First-principles data

1. SiO2 [C2/c], -3% uniaxial strain along [010]: PBEsol (remark: without LO-TO splitting) highest Γ-point phonon frequency 1235 cm^-1 [measured: unstrained SiO2 (P42/mnm): highest zone-centre phonon = 966.2 cm⁻¹ (Raman)]
2. K2MgFeF6 [C2/m]: PBE (remark: without LO-TO splitting) highest Γ-point phonon frequency 430 cm^-1
3. GaInSb₂ [No. 156]: PBEsol (remark: without LO-TO splitting) highest Γ-point phonon frequency 204 cm^-1
4. HfO₆Pb₂Ti [No. 44]: LDA+U (remark: without LO-TO splitting) highest Γ-point phonon frequency 841 cm^-1
5. yttrium sesquioxide [No. 160]: r2SCAN (remark: without LO-TO splitting) highest Γ-point phonon frequency 580 cm^-1 [measured: Y2O3 (Ia-3): highest zone-centre phonon = 592 cm⁻¹ (powder, Raman)]
6. Cs₂GeI₆ [No. 225]: PBE (remark: without LO-TO splitting) highest Γ-point phonon frequency 154 cm^-1
7. rock-salt caesium iodide, -3% (001) biaxial strain: PET-MAD-S 1.6 (machine-learned potential) (remark: without LO-TO splitting) highest Γ-point phonon frequency 77 cm^-1 [measured: unstrained CsI (Pm-3m): highest zone-centre phonon = 63.71 cm⁻¹ (measured phonon dispersion)]
8. SiGe7 [Pmm2]: RPBE (remark: without LO-TO splitting) highest Γ-point phonon frequency 363 cm^-1
9. CGeSnTi [No. 25]: MACE-MPA-0 (machine-learned potential) (remark: doubtful: it relaxed to a cell whose proportions differ from the given one's by over 8%; without LO-TO splitting) highest Γ-point phonon frequency 547 cm^-1
10. GeO₄Sn [No. 65], under uniaxial strain of +3% in the [100] direction: LDA (remark: without LO-TO splitting) highest Γ-point phonon frequency 773 cm^-1
11. Hf₃Se₈Zr [No. 111]: SevenNet-0 (machine-learned potential) (remark: without LO-TO splitting) highest Γ-point phonon frequency 198 cm^-1
12. Se₅V₂ [No. 139]: PET-MAD-S 1.6 (machine-learned potential) (remark: without LO-TO splitting) highest Γ-point phonon frequency 291 cm^-1
13. In₂Pt [No. 225], -2% (001) biaxial strain: PET-OMat-S (machine-learned potential) (remark: without LO-TO splitting) highest Γ-point phonon frequency 138 cm^-1
14. BCT-zinc monoxide: PBEsol (remark: without LO-TO splitting) highest Γ-point phonon frequency 572 cm^-1 [measured: ZnO (P63mc): highest zone-centre phonon = 552 cm⁻¹ (the silent B1 mode, at 10 K, by inelastic neutron scattering, on a single crystal)]
15. La3NaAu2O6 [C2/m]: MACE-MPA-0 (machine-learned potential) (remark: without LO-TO splitting) highest Γ-point phonon frequency 552 cm^-1
16. GeSiC2 [P-6m2]: LDA (remark: without LO-TO splitting) highest Γ-point phonon frequency 958 cm^-1
17. BBe₂CsF₂O₃ [No. 155]: PBE (remark: without LO-TO splitting) highest Γ-point phonon frequency 1257 cm^-1
18. Al₂GaN₄Sc [No. 111]: PBEsol (remark: without LO-TO splitting) highest Γ-point phonon frequency 700 cm^-1
19. Cs3NbO8 [I-42m]: vdW-DF-cx (remark: without LO-TO splitting) highest Γ-point phonon frequency 881 cm^-1 [measured: highest zone-centre phonon = 835 cm⁻¹ (powder, room-temperature Raman)]
20. Ge₄SSe₃ [No. 221]: PBE (remark: without LO-TO splitting) highest Γ-point phonon frequency 116 cm^-1
21. CuPt-ordered AlAs₂Ga, under an applied pressure of 0.5 GPa: PBE (remark: without LO-TO splitting) highest Γ-point phonon frequency 351 cm^-1
22. Co₂Ir [No. 164]: SevenNet-l3i5 (machine-learned potential) (remark: without LO-TO splitting) highest Γ-point phonon frequency 377 cm^-1
23. InGaPSb [Pmm2], +1.6% biaxial strain in the (010) plane, other dimensions held: PBEsol (remark: without LO-TO splitting) highest Γ-point phonon frequency 290 cm^-1
24. cesium trichlorogermanate [No. 221], constrained to the CsGeBr₃ lattice: rev-vdW-DF2 (remark: without LO-TO splitting) highest Γ-point phonon frequency 99 cm^-1 [measured: unstrained CsGeCl3 (R3m): highest zone-centre phonon = 237 cm⁻¹ (powder, unpolarised Raman)]
25. rock-salt vanadium(IV) carbide [No. 225]: LDA (remark: without LO-TO splitting) highest Γ-point phonon frequency 575 cm^-1
26. hexagonal nickel monotelluride, under uniaxial strain of -2% in the [0001] direction: LDA (remark: without LO-TO splitting) highest Γ-point phonon frequency 244 cm^-1
27. GeSi [No. 8], under an applied pressure of 1 GPa: MACE-MPA-0 (machine-learned potential) (remark: without LO-TO splitting) highest Γ-point phonon frequency 411 cm^-1 [measured: Si0.5Ge0.5 (diamond-type random alloy, Fd-3m): highest zone-centre phonon = 490 cm⁻¹ (film, 300 K, Raman scattering)]
28. B₂CoFe [No. 119]: PET-OMat-S (machine-learned potential) (remark: without LO-TO splitting) highest Γ-point phonon frequency 732 cm^-1
29. Ag₂AsO₆Ta [No. 148]: PBE (remark: without LO-TO splitting) highest Γ-point phonon frequency 808 cm^-1
30. Al₂AsSb [No. 115], +3% (001) biaxial strain: PBEsol (remark: without LO-TO splitting) highest Γ-point phonon frequency 338 cm^-1
31. NbS₈Sn₃ [No. 166]: MACE-MPA-0 (machine-learned potential) (remark: without LO-TO splitting) highest Γ-point phonon frequency 316 cm^-1
32. hexagonal-diamond germanium, +2.4% (0001) biaxial strain: Tersoff (force field) (remark: without LO-TO splitting) highest Γ-point phonon frequency 322 cm^-1 [measured: unstrained Ge (4-layer polytype, P63/mmc): highest zone-centre phonon = 299 cm⁻¹ (powder, Raman)]